First-principles data

## Pb4SnS2Te3 (space group C2/m), +1% biaxial strain in the (001) plane
DFT-PBEsol results
first-shell Te bond distance (max.): 3.282 Å
ε_zz (z normal to the (001) plane): -0.611 %

## AlB2-type yttrium diboride (space group P6/mmm, no. 191), ε_biax = +2.4% in the (0001) plane, all other strains zero
DFT-PBE results
calculated energy gap: 0.00 eV
lab value: unstrained YB2 (P6/mmm): band gap 0 eV (metallic, no gap)

## HfSnS4, two-dimensional crystal
optB88-vdW results
conduction band minimum below the vacuum level: 6.62 eV

## Hf3ZrO8 (space group P1, no. 1)
SevenNet-0 (machine-learned potential) results
lowest ω_opt(Γ) (< 0 if imaginary): 112.0 cm-1

## phosgenite-type Pb2CO3Br2
DFT-r2SCAN results
unit cell dimension a: 8.367 Å
lattice parameter c: 9.148 Å
ρ_calc: 6.578 g/cm³
average distance from each atom to its closest neighbor: 2.029 Å
shortest bond length from Br to its first coordination sphere: 3.143 Å
first-shell Br bond distance (max.): 4.017 Å
lab value: a = 8.354, c = 9.074 Å (phosgenite type); Pb2CO3Br2 (phase not stated): density 6.55 g/cm³ (single crystal, 288 K, synthetic tetragonal crystals, specific gravity)

## Na2CdSiO4 (space group C2221, no. 20)
MACE-MPA-0 (machine-learned potential) results
polycrystalline shear modulus in the Voigt-Reuss-Hill approximation: 22.77 GPa
aggregate Young's modulus Y (VRH): 61.05 GPa
VRH Poisson's ratio: 0.341
speed of sound (longitudinal, polycrystalline): 5.181 km/s
aggregate shear-wave velocity V_S: 2.546 km/s
θ_D from the mean sound velocity: 346.6 K

## ZrSiC2 (space group P63mc)
HSE06@PBE results
calculated smallest valence-to-conduction band gap at the same k-point: 1.656 eV

## CdGeBr6, two-dimensional crystal
DFT (LDA) results
calculated smallest valence-to-conduction band gap at the same k-point: 1.463 eV

## In2GaP2As (space group Imm2, no. 44), (001) plane strained biaxially by +1.5%
WC results
E_strain: 2.941 meV atom⁻¹
mean in-plane stress (negative in compression): 1.360 GPa

## Hf2NbTiSi4 (space group Pm, no. 6)
SevenNet-0 (machine-learned potential) results
remark: without LO-TO splitting
highest optical phonon frequency at Γ: 382 cm-1

## CoF2 (cobalt(II) fluoride) (space group P42/mnm, no. 136)
r2SCANh results
calculated smallest valence-to-conduction band gap at the same k-point: 3.729 eV
maximum local spin moment: 2.774 μB
lab value: ordered moment 2.57 μB (for Co, at a low temperature)

## CoNi2Cu2 (space group R3m, no. 160), pressure: 15 GPa
DFT-r2SCAN results
magnetic moment: 0.56 Bohr magnetons per atom